Crystal  Symmetry  System  experiment  Theory  Remark  Result
BaGe(BO3)2  R-3  at 300 K  -  DFT (r2SCAN)  -  lattice thermal conductivity along the a axis 8.0 W/m·K; lattice thermal conductivity κl in the b direction 8.0 W/m·K; lattice part of the thermal conductivity along c 3.2 W/m·K
hexagonal ordered MoSe0.5S1.5  P-6m2  at 300 K  -  r²SCAN+rVV10  -  lattice thermal conductivity along the a axis 83 W/m·K; lattice thermal conductivity κl in the b direction 83 W/m·K; lattice part of the thermal conductivity along c 1.4 W/m·K
W3MoSe8  P-6m2  at 300 K  -  r²SCAN+rVV10  -  κ_lat 36 W/m·K; isotopically pure lattice thermal conductivity 39 W/m·K; phonon thermal conductivity κph in grains of size 100 nm 15 W/m·K; phonon thermal diffusivity Dph 20 mm²/s; volumetric specific heat at constant volume 1.85 MJ/(m³ K); heat-capacity-weighted mean anharmonic linewidth relative to frequency (%) 0.23
monoclinic copper selenate (CuSeO4)  P2_1/m  at 600 K  -  DFT (r2SCAN)  -  κ_lat 1.8 W/m·K; isotopically pure lattice thermal conductivity 1.8 W/m·K; phonon thermal conductivity κph in grains of size 100 nm 1.6 W/m·K; phonon thermal diffusivity Dph 0.57 mm²/s; volumetric specific heat at constant volume 3.09 MJ/(m³ K); heat-capacity-weighted mean anharmonic linewidth relative to frequency (%) 6.3
monoclinic Na2FeF5  C2/c  at 300 K  -  r²SCAN+U  -  lattice thermal conductivity along the a axis 1.4 W/m·K; lattice thermal conductivity κl in the b direction 1.3 W/m·K; lattice part of the thermal conductivity along c 1.9 W/m·K
tetragonal BaNdCuO2(BO3)  P4bm  at 300 K  -  DFT (r2SCAN)  -  κ_lat 3.4 W/m·K; isotopically pure lattice thermal conductivity 3.4 W/m·K; phonon thermal conductivity κph in grains of size 100 nm 2.6 W/m·K; phonon thermal diffusivity Dph 1.4 mm²/s; volumetric specific heat at constant volume 2.46 MJ/(m³ K); heat-capacity-weighted mean anharmonic linewidth relative to frequency (%) 2.9
cubic Co2FeSi  Fm-3m  at 600 K  -  DFT (r2SCAN)  metallic, and in good metals electrons carry most of the heat; by PBEsol, their part is 100 W/(m K) at 300 K; the lattice part leaves out scattering by electrons, so may be too high  κ_lat 14 W/m·K; isotopically pure lattice thermal conductivity 14 W/m·K; phonon thermal conductivity κph in grains of size 100 nm 11 W/m·K; phonon thermal diffusivity Dph 3.8 mm²/s; volumetric specific heat at constant volume 3.65 MJ/(m³ K); heat-capacity-weighted mean anharmonic linewidth relative to frequency (%) 0.95
kappa-alumina  -  at 600 K  -  DFT (r2SCAN)  -  lattice thermal conductivity along the a axis 5.9 W/m·K; lattice thermal conductivity κl in the b direction 4.7 W/m·K; lattice part of the thermal conductivity along c 4.2 W/m·K
příbramite (CuSbSe2)  Pnma  at 300 K  thermal conductivity = 2 W/(m K) (polycrystal, 295 K), thermal conductivity = 1.49 W/(m K) (300 K)  r²SCAN+rVV10  -  lattice thermal conductivity along the a axis 1.6 W/m·K; lattice thermal conductivity κl in the b direction 2.4 W/m·K; lattice part of the thermal conductivity along c 1.0 W/m·K
tetragonal Sr2Ca2As2O  I4/mmm  at 600 K  -  r²SCAN+rVV10  -  κ_lat 2.0 W/m·K; isotopically pure lattice thermal conductivity 2.0 W/m·K; phonon thermal conductivity κph in grains of size 100 nm 1.6 W/m·K; phonon thermal diffusivity Dph 1.2 mm²/s; volumetric specific heat at constant volume 1.67 MJ/(m³ K); heat-capacity-weighted mean anharmonic linewidth relative to frequency (%) 3.9
MgAl2Se4  R-3m  at 300 K  -  r²SCAN+rVV10  -  lattice thermal conductivity along the a axis 16 W/m·K; lattice thermal conductivity κl in the b direction 16 W/m·K; lattice part of the thermal conductivity along c 2.1 W/m·K
trigonal BaNi(PO4)2  P-3  at 300 K  -  r²SCAN+U  -  lattice thermal conductivity along the a axis 6.0 W/m·K; lattice thermal conductivity κl in the b direction 6.0 W/m·K; lattice part of the thermal conductivity along c 2.5 W/m·K
trigonal PrCrTeO6  P-31c  at 600 K  -  r²SCAN+U  -  κ_lat 4.0 W/m·K; isotopically pure lattice thermal conductivity 4.0 W/m·K; phonon thermal conductivity κph in grains of size 100 nm 3.3 W/m·K; phonon thermal diffusivity Dph 1.4 mm²/s; volumetric specific heat at constant volume 2.87 MJ/(m³ K); heat-capacity-weighted mean anharmonic linewidth relative to frequency (%) 2.2
rutile tin dioxide  P4_2/mnm  at 300 K  thermal conductivity = 30.3 W/(m K) (ceramic, 311 K, 98% SnO2, bulk density 6.62 g/cm3)  DFT (r2SCAN)  -  κ_lat 46 W/m·K; isotopically pure lattice thermal conductivity 49 W/m·K; phonon thermal conductivity κph in grains of size 100 nm 24 W/m·K; phonon thermal diffusivity Dph 18 mm²/s; volumetric specific heat at constant volume 2.54 MJ/(m³ K); heat-capacity-weighted mean anharmonic linewidth relative to frequency (%) 0.67
2H-silver cobalt oxide  -  at 600 K  -  r²SCAN+U  -  lattice thermal conductivity along the a axis 42 W/m·K; lattice thermal conductivity κl in the b direction 42 W/m·K; lattice part of the thermal conductivity along c 19 W/m·K
monoclinic palladium selenate (PdSeO4)  C2/c  at 600 K  -  DFT (r2SCAN)  -  lattice thermal conductivity along the a axis 3.0 W/m·K; lattice thermal conductivity κl in the b direction 0.97 W/m·K; lattice part of the thermal conductivity along c 2.8 W/m·K
tetragonal BaGaAlS4  P4/nbm  at 300 K  -  r²SCAN+rVV10  -  lattice thermal conductivity along the a axis 2.7 W/m·K; lattice thermal conductivity κl in the b direction 2.7 W/m·K; lattice part of the thermal conductivity along c 8.1 W/m·K
orthorhombic K2MnSe2  Ibam  at 300 K  -  r²SCAN+rVV10  -  lattice thermal conductivity along the a axis 1.2 W/m·K; lattice thermal conductivity κl in the b direction 0.81 W/m·K; lattice part of the thermal conductivity along c 2.0 W/m·K
trigonal AlSiCN  P3m1  at 300 K  -  DFT (r2SCAN)  -  lattice thermal conductivity along the a axis 340 W/m·K; lattice thermal conductivity κl in the b direction 340 W/m·K; lattice part of the thermal conductivity along c 230 W/m·K
orthorhombic germanium selenide  -  at 600 K  -  r²SCAN+rVV10  -  κ_lat 2.2 W/m·K; isotopically pure lattice thermal conductivity 2.2 W/m·K; phonon thermal conductivity κph in grains of size 100 nm 1.9 W/m·K; phonon thermal diffusivity Dph 1.3 mm²/s; volumetric specific heat at constant volume 1.73 MJ/(m³ K); heat-capacity-weighted mean anharmonic linewidth relative to frequency (%) 2.5
tetragonal CsNaTe  P4/nmm  at 300 K  -  r²SCAN+rVV10  -  κ_lat 1.3 W/m·K; isotopically pure lattice thermal conductivity 1.3 W/m·K; phonon thermal conductivity κph in grains of size 100 nm 0.97 W/m·K; phonon thermal diffusivity Dph 1.2 mm²/s; volumetric specific heat at constant volume 1.03 MJ/(m³ K); heat-capacity-weighted mean anharmonic linewidth relative to frequency (%) 2.4
tetragonal Ba2CuScO4  P4/mmm  at 300 K  -  DFT (r2SCAN)  -  κ_lat 4.1 W/m·K; isotopically pure lattice thermal conductivity 4.1 W/m·K; phonon thermal conductivity κph in grains of size 100 nm 3.1 W/m·K; phonon thermal diffusivity Dph 2.0 mm²/s; volumetric specific heat at constant volume 2.07 MJ/(m³ K); heat-capacity-weighted mean anharmonic linewidth relative to frequency (%) 3.8
trigonal BaMg2Sb2  P-3m1  at 300 K  -  r²SCAN+rVV10  -  lattice thermal conductivity along the a axis 7.7 W/m·K; lattice thermal conductivity κl in the b direction 7.7 W/m·K; lattice part of the thermal conductivity along c 7.0 W/m·K
orthorhombic Cu3TaSe2S2  Cmm2  at 300 K  -  DFT (r2SCAN)  -  lattice thermal conductivity along the a axis 5.6 W/m·K; lattice thermal conductivity κl in the b direction 5.2 W/m·K; lattice part of the thermal conductivity along c 5.1 W/m·K